Simulation summary

hybrid DFT (HSE06) run on Sr2CuP2O8 (space group C2/m), substitutional germanium on the phosphorus site, on 1 of 4 sublattice sites (remark: not the ground state) finished: theoretical HOMO-LUMO energy gap ΔEHL = 1.803 eV, net spin magnetization integrated over the cell = 1 μB, max. atomic spin moment ms = 0.755 μB
DFT (LDA) run on TiCoSi (space group Pnma) finished: density of states within about 0.4 eV of the Fermi energy = 0.767 states/eV per atom
MS0 run on NbMo2ReS8 (space group Imm2), neutral interstitial sulfur, periodic cell with 24 atoms (remark: doubtful: the cells may differ in a second way, such as a distortion that only some of them made, so their differences needn't come from the stated change) finished: theoretical largest eigenvalue gap in the neighborhood of the Fermi level = 0.302 eV, theoretical HOMO-LUMO energy gap ΔEHL = 0.302 eV
rev-vdW-DF2 run on BaCaLaN2 (space group P2/m) finished: theoretical Eg = 0.0 eV
DFT-PBEsol run on silver tetrachloroaurate, neutral chlorine-on-gold antisite in a sheet, periodic cell with 36 atoms finished: electron affinity = 5.8 eV
hybrid DFT (HSE06) run on Ti4AlC3 (space group P63/mmc), Hf substituting for Ti (3-fold site), 4.17% Hf finished: density of states within about 0.4 eV of the Fermi energy = 0.203 states/eV per atom
DFT-PBEsol run on Ba3NiO5 (space group I4/mcm), S substituting for O (next to 6 Ba), 1 in 20 finished: density of states within about 0.4 eV of the Fermi energy = 0.611 states/eV per atom, spin polarisation of the electronic states near the Fermi level = -20.16 %, net spin magnetization integrated over the cell = 15.84 μB, max. atomic spin moment ms = 1.860 μB
HISS+SOC run on Cd2HgO3 (space group Imm2), (010) face, slab thickness = 21.7 Å (remark: doubtful: it includes the strain energy of another functional's geometry) finished: surface energy = 0.8 J m-2
hybrid DFT (HSE06) run on Li2TlAsSe3S (space group Cm) finished: E_form = -0.7 eV/atom
hybrid DFT (HSE06) run on Fe2Pt2Ni5 (space group C2/m) finished: net magnetization = 1.3 Bohr magnetons per atom
DFT (r2SCAN) run on Sr2CaCu2 (space group P4/mbm), neutral Ar interstitial, 30-atom cell finished: density of states within about 0.4 eV of the Fermi energy = 0.663 states/eV per atom
hybrid DFT (HSE06) run on LiLuS2 (space group I41/amd), (101) face, slab thickness = 9.5 Å finished: theoretical Eg = 3.6 eV
HSE06+D3(BJ) run on ZrPtSe2Te2 (space group Cm), ultrathin sheet, 1-layer-thick film (remark: doubtful: it includes the strain energy of another functional's geometry) finished: E_form = -0.7 eV/atom
r²SCAN+SOC run on CuAuO2 (space group I4122) finished: density of states within about 0.4 eV of the Fermi energy = 0.460 states/eV per atom
DFT (r2SCAN) run on nickel (space group Fm-3m), (110) face, slab thickness = 3.7 Å finished: density of states within about 0.2 eV of the Fermi energy = 1.258 states/eV per atom, spin polarisation of the electronic states near the Fermi level = -76.19 %, max. atomic spin moment ms = 0.843 μB
DFT (r2SCAN) run on Hf4ZnInC2 (space group P-6m2), (11-20) surface, 8.2 Å film finished: workfunction = 3.3 eV
DFT (r2SCAN) run on HfPtNi4 (space group F-43m), neutral Hf vacancy, 24-atom cell finished: average outward movement of the atoms coordinating the defect site = -0.009 angstrom, largest atomic shift in the host crystal = 0.016 angstrom
hybrid DFT (HSE06) run on Ti2Al5 (space group P-1) finished: density of states within about 0.4 eV of the Fermi energy = 0.413 states/eV per atom
HISS run on InGaAl2Sb4 (space group P-42m), neutral vacant antimony site, periodic cell with 32 atoms finished: density of states within about 0.4 eV of the Fermi energy = 0.318 states/eV per atom
MACE-MPA-0+D3(BJ) (machine-learned potential) run on Ba2ZnSn (space group Fm-3m) finished: polycrystalline longitudinal sound velocity = 3.122 km s⁻¹, transverse acoustic velocity vT in polycrystalline form = 1.830 km s⁻¹, Debye temperature ΘD from the average sound velocity = 184.6 K
MS0 run on La5Pd2Ga (space group Fmmm), neutral interstitial gallium, vs. pure elements, 32 atoms/cell (remark: doubtful: it includes the strain energy of another functional's geometry) finished: defect formation energy = -0.4 eV
TM run on Ga3Al2PAs4 (space group Cm), (010) surface, 8.0 Å film finished: ionisation energy = 5.3 eV
DFT (r2SCAN) run on InAl7N8 (space group Cm), neutral vacant aluminum site (site 1 of 5), periodic cell with 32 atoms finished: net spin magnetization integrated over the cell = 3 μB, max. atomic spin moment ms = 0.602 μB
DFT (r2SCAN) run on rock salt scandium arsenide (space group Fm-3m), (001) face, slab thickness = 8.1 Å finished: theoretical Eg = 0.0 eV [expt.: bulk ScAs (Fm-3m): band gap = 0 eV (metallic, no gap)]